DFT results

At the PBEsol level, orthorhombic Cr5Fe3 (Cmmm) shows a density of states within about 0.2 eV of the Fermi level of 1.048 states/eV per atom, a spin polarisation near the Fermi level of 33.70 %, a shear modulus (Hill average) of 116.8 GPa, a Young's modulus (Hill average) of 304.0 GPa, a largest spin moment on one atom of 1.939 μB and a Poisson's ratio (Hill average) of 0.301.

According to HISS, tetragonal V2Ni2Au (P4/mbm) has a density of states within about 0.2 eV of the Fermi level of 0.585 states/eV per atom.

At the mBEEF level, tetragonal TaMnIr6 (P4/mmm) shows a density of states within about 0.2 eV of the Fermi level of 0.794 states/eV per atom, a spin polarisation near the Fermi level of 30.43 % and a largest spin moment on one atom of 3.650 μB.

According to WC, tetragonal Hf5MnRh4 (P4/mmm) (remark: doubtful) has a density of states within about 0.2 eV of the Fermi level of 0.764 states/eV per atom.

At the LAK level, Ag ((111) plane strained biaxially by +1.5%, remaining dimensions unchanged) shows a density of states within about 0.2 eV of the Fermi level of 0.278 states/eV per atom, a mean Fermi velocity of 14.43 10⁵ m/s, an energy relative to the unstrained cell of 6.785 meV/atom and a mean in-plane stress, positive in tension of 2.280 GPa.

According to PBEsol, orthorhombic NiCuIn (Imma) (at a pressure of 4.5 GPa) has a density of states within about 0.2 eV of the Fermi level of 0.499 states/eV per atom.

At the PBEsol level, tetragonal ZrNb2Mn (P4/mmm) shows a density of states within about 0.2 eV of the Fermi level of 0.967 states/eV per atom and a mean Fermi velocity of 3.602 10⁵ m/s.

According to WC, CaCu4In (F-43m) (+3% biaxial strain in the (110) plane) has a density of states within about 0.2 eV of the Fermi level of 0.471 states/eV per atom.

According to LDA, tetragonal CuTe (P4_2/mnm) has a density of states within about 0.2 eV of the Fermi level of 0.894 states/eV per atom.

According to PBEsol+SOC, tetragonal Hf4CrN4 (I4/m) has a density of states within about 0.2 eV of the Fermi level of 0.290 states/eV per atom, a largest spin moment on one atom of 0.381 μB and a largest orbital moment on one atom, in size of 0.005 μB.

According to HSEsol+SOC, orthorhombic Nb2TaVGe2 (Immm) has a density of states within about 0.2 eV of the Fermi level of 0.439 states/eV per atom.

At the PBEsol level, hexagonal NiZn2Ga (P6_3/mmc) shows a density of states within about 0.2 eV of the Fermi level of 0.258 states/eV per atom.

According to r2SCAN, OsB2 (Pmmn) (on the lattice of FeB2) has a density of states within about 0.2 eV of the Fermi level of 0.239 states/eV per atom.

According to BEEF-vdW, tetragonal Co5Ni4 (I4/mmm) has a density of states within about 0.2 eV of the Fermi level of 1.002 states/eV per atom, a spin polarisation near the Fermi level of -71.44 % and a largest spin moment on one atom of 1.660 μB.

At the r²SCAN+rVV10 level, orthorhombic ordered CuSn0.5Ge0.5O3 (Pmm2) (under biaxial strain of -1.5% in the (001) plane) shows a density of states within about 0.2 eV of the Fermi level of 0.471 states/eV per atom.

At the optB88-vdW level, orthorhombic Ta (Cccm) shows a density of states within about 0.2 eV of the Fermi level of 0.853 states/eV per atom.

According to r²SCAN-L, cubic CaAlF6 (Fm-3m) has a density of states within about 0.2 eV of the Fermi level of 1.421 states/eV per atom.

At the BLYP level, tetragonal Pb2IrO4 (I4/mmm) shows a density of states within about 0.2 eV of the Fermi level of 0.536 states/eV per atom.

At the rVV10 level, monoclinic NbSnS4 (P2/m) shows a density of states within about 0.2 eV of the Fermi level of 0.464 states/eV per atom.

At the optB86b-vdW level, cubic PbTi2ZrO6 (Fm-3m) (at a pressure of 8 GPa) (remark: doubtful) shows a density of states within about 0.2 eV of the Fermi level of 0.409 states/eV per atom and a largest spin moment on one atom of 0.855 μB.

At the WC level, tetragonal Ti3Pd4 (I4/mmm) shows a density of states within about 0.2 eV of the Fermi level of 0.977 states/eV per atom.

At the MS2 level, orthorhombic NiPt (Amm2) (ε_[001] = +0.5%, uniaxial) shows a density of states within about 0.2 eV of the Fermi level of 0.605 states/eV per atom, a spin polarisation near the Fermi level of -40.80 % and a largest spin moment on one atom of 1.114 μB. Measurements on unstrained Ni0.5Pt0.5 (alloy, Fm-3m) find an ordered moment of 0.28 μB (for Ni, magnetic diffuse neutron scattering).

At the PBEsol level, Au4MnSe4 (I-42m) (on the lattice of Au4MnTe4) shows a density of states within about 0.2 eV of the Fermi level of 0.488 states/eV per atom, a spin polarisation near the Fermi level of 42.94 % and a largest spin moment on one atom of 3.803 μB.

At the PBEsol level, ScPtAuCu (Pmmm) shows a density of states within about 0.2 eV of the Fermi level of 0.649 states/eV per atom and a mean Fermi velocity of 3.833 10⁵ m/s.

According to r2SCAN, tetragonal Co4NiAl3 (P4mm) has a density of states within about 0.2 eV of the Fermi level of 0.484 states/eV per atom, a spin polarisation near the Fermi level of -30.91 % and a largest spin moment on one atom of 2.142 μB.

At the PBEsol level, rhombohedral Rh2Pt3Cu2 (R3m) (at a pressure of 4 GPa) shows a density of states within about 0.2 eV of the Fermi level of 1.232 states/eV per atom.

According to PBEsol, tetragonal Ni2P (P4_2/mnm) has a density of states within about 0.2 eV of the Fermi level of 0.772 states/eV per atom.

According to PBEsol, Heusler LuNi2Sn (Fm-3m) has a density of states within about 0.2 eV of the Fermi level of 0.642 states/eV per atom, a mean Fermi velocity of 3.962 10⁵ m/s, a shear modulus (Hill average) of 47.67 GPa, a Young's modulus (Hill average) of 127.9 GPa, an elastic constant C11 of 186.8 GPa and an elastic constant C12 of 108.8 GPa.

According to mBEEF, monoclinic Sn2Si4GeC (Pm) (shear strain of +3.38% between the [001] and [010] directions) has a density of states within about 0.2 eV of the Fermi level of 0.070 states/eV per atom.

At the HSE06 level, 1T-PdSe2 (shear strain of +1.2% between the [0001] and [1-100] directions) shows a density of states within about 0.2 eV of the Fermi level of 0.294 states/eV per atom, a mean Fermi velocity of 4.926 10⁵ m/s, an energy relative to the unstrained cell of 0.145 meV/atom and a shear stress of 0.237 GPa.

At the OFR2 level, monoclinic Zr2Ta2C3 (C2/m) (at a pressure of 4.5 GPa) shows a density of states within about 0.2 eV of the Fermi level of 0.289 states/eV per atom.

At the PBEsol level, monoclinic CoIr2PdGe4 (Pm) shows a density of states within about 0.2 eV of the Fermi level of 0.361 states/eV per atom.